According to r2SCAN, Eu₂SnO₄ [Pbam, no. 55] has a mean atomic volume of 14.5 Å3/atom.
At the r2SCAN level, CoPd₁₂Sn₃ [P4/mmm, no. 123] shows a mean atomic volume of 15.6 Å3/atom.
According to r2SCAN+rVV10, Zn₄AsPI₂ [I-4, no. 82] has a mean atomic volume of 26.0 Å3/atom.
At the r2SCAN+rVV10 level, CsCeCl₅ [C2/c, no. 15] shows a mean atomic volume of 31.8 Å3/atom.
At the r2SCAN level, Co [Fm-3m, no. 225] shows a mean atomic volume of 10.8 Å3/atom. Experiment gives Co (Fm-3m) a volume of 11.13 Å³/atom (diffraction).
At the r2SCAN+rVV10 level, Bi2Se3 [P21/m] shows a mean atomic volume of 30.6 Å3/atom. In the lab, Bi2Se3 (R-3m) shows a volume of 28.38 Å³/atom (diffraction).
At the r2SCAN level, Ag₂SbAsS₄ [Imma, no. 74] shows a mean atomic volume of 20.1 Å3/atom.
At the r2SCAN+U level, YUSi₂O₈ [I-4m2, no. 119] shows a mean atomic volume of 12.2 Å3/atom.
At the r2SCAN level, Sr₃Mg₇Ge₄ [C2/m, no. 12] shows a mean atomic volume of 24.2 Å3/atom.
At the r2SCAN+U level, K₂CrOF₅ [Cmcm, no. 63] shows a mean atomic volume of 15.0 Å3/atom.
According to r2SCAN+U, MgMnTi(PO₄)₃ [Cc, no. 9] has a mean atomic volume of 12.0 Å3/atom.
At the r2SCAN level, Sm₅Ir₃ [P4/ncc, no. 130] shows a mean atomic volume of 24.8 Å3/atom.
At the r2SCAN level, YbCN3H3 [P63/m] shows a mean atomic volume of 10.1 Å3/atom. As measured, it has a volume of 9.99 Å³/atom (293 K, diffraction).
At the r2SCAN level, TaNi2Zn [P4/mmm] shows a mean atomic volume of 12.8 Å3/atom.
At the r2SCAN level, Ca₃UZr₂N₆ [C2/m, no. 12] shows a mean atomic volume of 13.8 Å3/atom.
According to r2SCAN, Ba₄SrPd₂ [Ima2, no. 46] has a mean atomic volume of 45.4 Å3/atom.
According to r2SCAN+U, K₂CuNiO₄ [Fdd2, no. 43] has a mean atomic volume of 19.6 Å3/atom.
At the r2SCAN level, Ca₂Cu₁₅Ag₂ [R-3m, no. 166] shows a mean atomic volume of 14.1 Å3/atom.
At the r2SCAN level, Mg5Rh2Pt [Pbam] shows a mean atomic volume of 16.2 Å3/atom.
At the r2SCAN level, V₂Zn₃ [I4/mmm, no. 139] shows a mean atomic volume of 13.8 Å3/atom.
At the r2SCAN level, La₆Cu₅Ga [Cmmm, no. 65] shows a mean atomic volume of 24.7 Å3/atom.
According to r2SCAN, Cs₆Rb₂Au₂O [C2/m, no. 12] has a mean atomic volume of 64.9 Å3/atom.
According to r2SCAN, Ca₃Al₂N₄ [P2₁2₁2₁, no. 19] has a mean atomic volume of 13.6 Å3/atom. When it is measured, the volume is 13.71 Å³/atom (293 K, diffraction).
At the r2SCAN+rVV10 level, perfluoropentacene (C₂₂F₁₄) shows a mean atomic volume of 10.4 Å3/atom. As measured, it has a volume of 11.07 Å³/atom (173 K, diffraction).
At the r2SCAN level, CaRuRhAs₂ [I-4m2, no. 119] shows a mean atomic volume of 18.5 Å3/atom.
At the r2SCAN level, YRh3As [I4mm] shows a mean atomic volume of 17.2 Å3/atom.
According to r2SCAN, Tc₂C [P6₃/mmc, no. 194] has a mean atomic volume of 11.3 Å3/atom.
At the r2SCAN level, TiTa₃S₆ [P6₃22, no. 182] shows a mean atomic volume of 18.1 Å3/atom.
According to r2SCAN, NbMnGe [I4/mmm, no. 139] has a mean atomic volume of 15.1 Å3/atom. When NbMnGe (P-62m) is measured, the volume is 14.94 Å³/atom (diffraction).
According to r2SCAN+U+rVV10, KVSbI₆ [P312, no. 149] has a mean atomic volume of 41.0 Å3/atom.
At the r2SCAN level, Sc3CoAl [C2/m] shows a mean atomic volume of 19.1 Å3/atom.
At the r2SCAN+rVV10 level, GeI₃Br [Pmn2₁, no. 31] shows a mean atomic volume of 41.4 Å3/atom.